| Formula | Space group | Case | Method | Result | measured |
|---|---|---|---|---|---|
| BaSrOI2 | C2/m | - | an estimate of Ce³⁺'s light (r2SCAN+U ΔSCF and a learned potential's force constants) | estimated Stokes shift of Ce³⁺ 0.29 eV; estimated width of each of Ce³⁺'s two emission bands at 300 K 219 meV | - |
| orthorhombic GaRu4Sc5 | Cmmm | - | r²SCAN | density 6.95 g/cm³; energy above competing phases 11 meV/atom; cohesive energy 5.45 eV/atom; states at Fermi level 0.38 per eV per atom | - |
| monoclinic MnHAsO4·H2O | P2_1 | - | r2SCAN+U+rVV10 | volume 10.5 Å³/atom | - |
| Ta | P4132 | - | r²SCAN | formation energy 0.14 eV/atom | - |
| orthorhombic Be5Rh6Ti | Cmmm | (010) face | RPBE | adsorption energy of O by RPBE -0.78 eV; adsorption energy of N by RPBE -0.36 eV; adsorption energy of N less that of O by RPBE 0.41 eV | - |
| rhombohedral GaGeSe | R-3m | temperature: 300, carriers: electrons, doping: 19 | r2SCAN's bands with HSE06's correction to the gap (with spin-orbit coupling) | computed band gap with spin-orbit coupling 1.02 eV | - |
| triclinic InZn3LiS5 | P1 | - | r²SCAN | shear modulus 27 GPa; Young's modulus 71 GPa | - |
| hexagonal V3CrO9 | P6_3/mmc | - | r²SCAN | largest atomic moment 2.25 μB; magnetisation 0.00 T; lead of parallel spins over the best other order -5 meV per magnetic atom | - |
| monoclinic HgAg3 | P2/m | - | r²SCAN | shear modulus 21 GPa; Young's modulus 58 GPa | - |
| full-Heusler TiFe2Si | - | (331) face, spin polarisation off | r²SCAN | surface energy 3.34 J/m2 | - |
| orthorhombic Ga2SrTe4 | Cccm | - | G0W0 with spin-orbit coupling | computed band gap 1.23 eV | Ga2SrTe4 (I4/mcm): band gap 0.93 eV (powder, 295 K, diffuse reflectance) |
| orthorhombic La4Ba3Ge13 | Cmcm | - | r²SCAN | bulk modulus 51 GPa | - |
| hexagonal RhAc | P6_3/mmc | - | GGA-PBEsol | bulk modulus 83 GPa | - |
| trigonal Mo2Ti | P-3m1 | - | r²SCAN | computed band gap 0.00 eV | - |
| rhombohedral ScO2H | R3m | spin polarisation off | r2SCAN+rVV10 | formation energy -2.82 eV/atom | ScO2H (orthorhombic): formation enthalpy -1093.3 kJ/mol, or -2.8328 eV/atom (298 K) |
| trigonal Sc6K2Se9 | P-31m | (2-1-12) face | r²SCAN | work function 3.34 eV | - |